ordered In<sub>0.25</sub>Ga<sub>0.25</sub>Al<sub>0.5</sub>P in Cm, #8, (001) biaxial strain, ε = -1.5%
functional: DFT-PBEsol
a-axis lattice constant: 12.85 Å
b: 3.874 Å
lattice parameter c: 6.879 Å
density: 3.560 g cm⁻³
mean distance to the closest neighbouring atom: 2.363 Å
shortest Ga nearest-neighbour distance: 2.331 Å

NiPtF<sub>6</sub> in R-3, #148, (0001) biaxial strain, ε = -0.75%
functional: DFT (LDA)
a-axis lattice constant: 4.732 Å
lattice parameter c: 13.55 Å
density: 6.972 g cm⁻³
mean distance to the closest neighbouring atom: 1.927 Å
shortest Ni nearest-neighbour distance: 1.925 Å
maximum first-shell Ni–neighbour separation r<sub>max</sub>: 1.925 Å
experiment: unstrained NiPtF6 (LiSbF6 type, R-3): density = 6.35 g/cm³ (powder); unstrained NiPtF6 (R-3): a = 4.93, c = 13.68 Å (diffraction)

V<sub>2</sub>NbN<sub>3</sub> in P-6, #174, (0001) biaxial strain, ε = +0.75%
functional: DFT-r2SCAN
a-axis lattice constant: 5.046 Å
lattice parameter c: 2.777 Å
density: 6.421 g cm⁻³
mean distance to the closest neighbouring atom: 1.967 Å
shortest Nb nearest-neighbour distance: 2.143 Å
maximum first-shell Nb–neighbour separation r<sub>max</sub>: 2.143 Å

BaPdNiAs<sub>2</sub> in I-4m2, #119, (110) biaxial strain, ε = -0.5%
functional: DFT-PBEsol
a-axis lattice constant: 4.271 Å
lattice parameter c: 11.18 Å
density: 7.368 g cm⁻³
mean distance to the closest neighbouring atom: 2.634 Å
shortest As nearest-neighbour distance: 2.440 Å
maximum first-shell As–neighbour separation r<sub>max</sub>: 2.440 Å